Calculations on Cs2KMnH6 (cesium potassium manganese hydride) [I4/mmm] with r2SCAN yield a largest atomic moment of 2.98 μB, a magnetisation of 0.25 T, a size of the spin polarisation at Fermi level of 100 % and a lead of parallel spins over the best other order of 18 meV per magnetic atom.
With r²SCAN+U, we obtain for CaMn8Fe15O32 (calcium manganese iron oxide) [P-1] a largest atomic moment of 4.17 μB, a magnetisation of 0.82 T, a size of the spin polarisation at Fermi level of 100 % and a lead of parallel spins over the best other order of -207 meV per magnetic atom.
Calculations on cesium ruthenate(VI) (Cs2RuO4) [Pnma] with r2SCAN yield a largest atomic moment of 0.79 μB, a magnetisation of 0.00 T and a lead of parallel spins over the best other order of -3 meV per magnetic atom.
With r2SCAN, we obtain for Mo3MnFe2NH2 [Fd-3m] a largest atomic moment of 3.15 μB, a magnetisation of 0.27 T, a size of the spin polarisation at Fermi level of 36 % and a lead of parallel spins over the best other order of -66 meV per magnetic atom.
With r2SCAN, we obtain for CaZrO (calcium zirconium oxide) [P3m1] (remark: the magnetic order is undecided) a largest atomic moment of 0.11 μB, a magnetisation of 0.00 T, a size of the spin polarisation at Fermi level of 1 % and a lead of parallel spins over the best other order of 3 meV per magnetic atom.
With r2SCAN, we obtain for the V-In-Sn compound V3In2Sn5 [Amm2] a largest atomic moment of 2.54 μB, a magnetisation of 0.00 T, a size of the spin polarisation at Fermi level of 0.00 % and a lead of parallel spins over the best other order of -237 meV per magnetic atom.
Calculations on LaTi3O6 (lanthanum titanium oxide) [P2_1/m] with r²SCAN+U yield a largest atomic moment of 0.66 μB, a magnetisation of 0.00 T and a lead of parallel spins over the best other order of -100 meV per magnetic atom.
With r²SCAN+U, we obtain for ZnSnMo2O6 (zinc tin molybdenum oxide) [R3] a largest atomic moment of 1.78 μB, a magnetisation of 0.00 T and a lead of parallel spins over the best other order of -1 meV per magnetic atom.
Calculations on the Co-Ni-Ga compound Co2NiGa3 [P-3m1] with r2SCAN yield a largest atomic moment of 0.95 μB, a magnetisation of 0.31 T, a size of the spin polarisation at Fermi level of 17 % and a lead of parallel spins over the best other order of 28 meV per magnetic atom.
Calculations on ZrRu2O6 [P-31m] with r2SCAN yield a largest atomic moment of 1.13 μB, a magnetisation of 0.00 T and a lead of parallel spins over the best other order of -10 meV per magnetic atom.
Calculations on copper(I) ferrite (CuFeO2) [I2_13] with r²SCAN+U yield a largest atomic moment of 3.75 μB, a magnetisation of 0.00 T and a lead of parallel spins over the best other order of -169 meV per magnetic atom. In the lab, CuFeO2 (delafossite, rhombohedral, R-3m) shows a saturation moment per atom of 1.25 μB (powder, in a saturating field, 8 K, pulsed-field magnetization). In the lab, CuFeO2 (R-3m) shows an ordered moment of 4.4 μB (for Fe, by neutron diffraction).
Calculations on TcClF3 [P4_2/mnm] with r²SCAN+rVV10 yield a largest atomic moment of 1.50 μB, a magnetisation of 0.00 T and a lead of parallel spins over the best other order of -47 meV per magnetic atom.
Calculations on Mg4NiO5 (magnesium nickel oxide) [I4/m] with r²SCAN+U yield a largest atomic moment of 1.68 μB, a magnetisation of 0.00 T and a lead of parallel spins over the best other order of -47 meV per magnetic atom.
Calculations on V11MnCN5H2 [Cm] with r2SCAN (remark: the magnetic order is undecided) yield a largest atomic moment of 2.69 μB, a magnetisation of 0.14 T, a size of the spin polarisation at Fermi level of 14 % and a lead of parallel spins over the best other order of 0.3 meV per magnetic atom.
Calculations on Ru3Si (ruthenium silicide) [P6_3/mmc] with r2SCAN yield a largest atomic moment of 0.57 μB, a magnetisation of 0.39 T, a size of the spin polarisation at Fermi level of 11 % and a lead of parallel spins over the best other order of 16 meV per magnetic atom.
Calculations on Li2Mn2GaTe5 [P21] with r2SCAN yield a largest atomic moment of 4.26 μB, a magnetisation of 0.34 T, a size of the spin polarisation at Fermi level of 100 % and a lead of parallel spins over the best other order of 13 meV per magnetic atom.